First-principles data

r2SCAN run on Cu4TiTe4 (I-42m) finished: largest normal-mode wavenumber at the simulation cell's Brillouin-zone center = 280.9 cm^-1
r2SCAN run on post-perovskite magnesium metagermanate (Cmcm), under biaxial strain of +2% in the (010) plane finished: V/N = 9.4 Å3/atom [lab value: unstrained MgGeO3 (C2/c): volume 10.88 Å³/atom (293 K, diffraction)]
MACE-MPA-0 (machine-learned potential) run on B2PN (P-4m2) (remark: doubtful: it relaxed to a cell whose proportions differ from the given one's by over 8%) finished: V/N = 8.8 Å3/atom
rigid-ion Morse (force field) run on Sr3BaO4 (Pm-3m) finished: V/N = 18.0 Å3/atom
HISS+SOC run on Ba2ReH7 (Cm) finished: V/N = 14.2 Å3/atom
HSE06 run on Ga2CO (R-3m) finished: stiffness matrix element C33 = 377.9 GPa, stiffness matrix element C44 = 64.66 GPa, Hill-averaged Poisson ratio = 0.314, vL (polycrystal) = 6.754 km s⁻¹, aggregate shear-wave velocity VS = 3.514 km s⁻¹, elastic Debye temperature θD = 527.2 K
HSE12s run on Ta2Nb2Pt (Cm) finished: mean density of states in a window of roughly ±0.4 eV centred on EF = 0.647 states/eV per atom, ΔE_mix vs. I4/m Ta4Pt and I4/m Nb4Pt = -2.977 meV atom⁻¹
WC run on TiCrN2 (P4/mmm) finished: mean density of states in a window of roughly ±0.4 eV centred on EF = 0.438 states/eV per atom, electron spin polarization in an energy window around EF = 10.99 %, max. atomic spin moment ms = 2.281 Bohr magnetons
r2SCAN+D3(BJ) run on LiH3O2 (C2/m) finished: calculated energy band gap = 5.58 eV
LDA run on zinc-blende GaN (F-43m), +1.5% uniaxial strain along [111] finished: V/N = 11.3 Å3/atom [lab value: unstrained GaN (P63mc): volume 11.52 Å³/atom (diffraction)]
PBEsol run on BaCaMgTe3 (Cmcm), under biaxial strain of +1.5% in the (100) plane finished: strain energy per atom = 2.006 meV atom⁻¹, average in-plane stress (σxx + σyy)/2 (tensile > 0) = 0.632 GPa
r2SCAN run on tetragonal SrC2 (I4/mmm) finished: calculated smallest valence-to-conduction band gap at the same k-point = 2.795 eV
r2SCAN run on TiZn5 (P2/m) finished: lattice constant a = 3.911 Å, b = 3.987 Å, lattice constant c = 5.887 Å, ρ = 7.182 g/cm^3, average nearest-neighbor distance ⟨dNN⟩ = 2.634 Å, average distance from Ti to its 12 nearest neighbors = 2.747 Å
HSE06 run on CaC2-type yttrium dicarbide, +2% uniaxial deformation along [110] finished: lowest zone-centre optic mode frequency (negative when imaginary) = 295.4 cm^-1
PBEsol run on LaRhH6 (R-3m) finished: electron effective mass = 0.53 m₀
PBEsol run on FeTaF6 (Fm-3m), +1% uniaxial deformation along [001] finished: lowest zone-centre optic mode frequency (negative when imaginary) = 38.85 cm^-1